Computed values

Al3P2As (P3m1, #156) / r2SCAN+rVV10 / computed minimum vertical band gap 2.861 eV
NaBrF2 (R-3m, #166), with the lattice vectors of NaIF2 / HSE06@PBE / computed minimum vertical band gap 4.757 eV
PtHfS4 (P2/m, #10), -0.75% isotropic strain within the (100) plane / PBE+D3(BJ) / computed minimum vertical band gap 0.879 eV
SiO2 (P1), -1.2% biaxial strain in the (001) plane / PBE0@PBE / computed minimum vertical band gap 8.336 eV; vs experimental value: unstrained SiO2 (P42/mnm): optical gap 8.75 eV (single crystal, 290 K, optical absorption threshold)
MoS2, sheet, +0.5% uniaxial strain along a shortest lattice vector / PBE0@PBE / computed minimum vertical band gap 2.807 eV
GeBr4 (germanium tetrabromide) (P-43m, #215), +1.5% isotropic strain within the (001) plane / HSE06@PBE / computed minimum vertical band gap 3.629 eV
Hf2CaBaO6 (Amm2, #38), with the lattice vectors of BaSrHf2O6 / vdW-DF-cx / computed minimum vertical band gap 3.950 eV
CdHgSTe (P3m1) / HSE06 hybrid DFT / computed minimum vertical band gap 0.394 eV
TiHfPb2S6 (Amm2, #38) / HSE06 hybrid DFT / computed minimum vertical band gap 1.795 eV
In3ScY2N6 (C2, #5) / HSE06 hybrid DFT / computed minimum vertical band gap 2.393 eV
InKS2 (R-3m, #166), +1.5% isotropic strain within the (0001) plane / HSE06@PBE / computed minimum vertical band gap 3.033 eV
AlBN2 (Amm2, #38) / DFT-LDA / computed minimum vertical band gap 2.952 eV
ZrSi3O8 (P3), at 1.5 GPa / DFT (PBE) / computed minimum vertical band gap 5.283 eV
ordered Hf0.25Zr0.75O2 (Immm, #71) / HSE06 hybrid DFT / computed minimum vertical band gap 5.229 eV
tetragonal copper(I) tetraiodomercurate(II), uniaxially strained by -2.4% along [110] / HSE06 hybrid DFT / computed minimum vertical band gap 1.598 eV; vs experimental value: Cu2HgI4 (I-42m): band gap 1.96 eV (film, optical measurement)
zinc-blende aluminum phosphide (F-43m, #216) / GW (G0W0@PBE) / computed minimum vertical band gap 4.144 eV; vs experimental value: smallest direct gap 3.62 eV (experimental value from Madelung's handbook)